## TaMo$_{3}$ (space group P4/mmm, #123), neutral vacancy on the molybdenum sublattice (VMo) (site 1 of 4), 32-atom cell
r²SCAN+SOC results
near-Fermi-level density of states (DOS, window half-width ≈ 0.4 eV): 0.596 states/eV per atom

## B20 nickel monosilicide (space group P2$_{1}$3, #198), hafnium-for-nickel substitution (HfNi), 1 in 16
DFT (PBEsol) results
near-Fermi-level density of states (DOS, window half-width ≈ 0.4 eV): 0.343 states/eV per atom

## cubic Ba2TiMoO6 (space group Fm-3m, No. 225)
r2SCAN meta-GGA results
remark: doubtful
near-Fermi-level density of states (DOS, window half-width ≈ 0.4 eV): 0.411 states/eV per atom

## AlB2-type zirconium diboride (space group P6/mmm, #191), gallium-for-zirconium substitution (GaZr), 1 in 8
r²SCAN+SOC results
near-Fermi-level density of states (DOS, window half-width ≈ 0.4 eV): 0.099 states/eV per atom

## Hf$_{2}$ZrSeTe$_{5}$ (space group P3m1, #156), yttrium-for-hafnium substitution (YHf) (next to 3 Se and 3 Te), 12.5% Y
vdW-DF3-opt1 results
near-Fermi-level density of states (DOS, window half-width ≈ 0.4 eV): 0.247 states/eV per atom

## Sb$_{3}$AsTe$_{3}$ (space group C2/m, #12), neutral vacancy on the tellurium sublattice (VTe) (site 2 of 3), 42-atom cell
rVV10 results
near-Fermi-level density of states (DOS, window half-width ≈ 0.4 eV): 0.266 states/eV per atom

## C1b NiMnSb
r2SCAN meta-GGA results
near-Fermi-level density of states (DOS, window half-width ≈ 0.4 eV): 0.316 states/eV per atom
spin polarization near E$_{F}$: 52.62 %
maximum atom-resolved spin moment: 3.955 Bohr magnetons
lab value: ordered moment 3.85 μB (for Mn, XMCD sum rules)

## Ta$_{3}$WS$_{7}$Se (space group Cm, #8), nitrogen-for-sulfur substitution (NS) (site 6 of 7), 1 in 21
rVV10 results
near-Fermi-level density of states (DOS, window half-width ≈ 0.4 eV): 0.499 states/eV per atom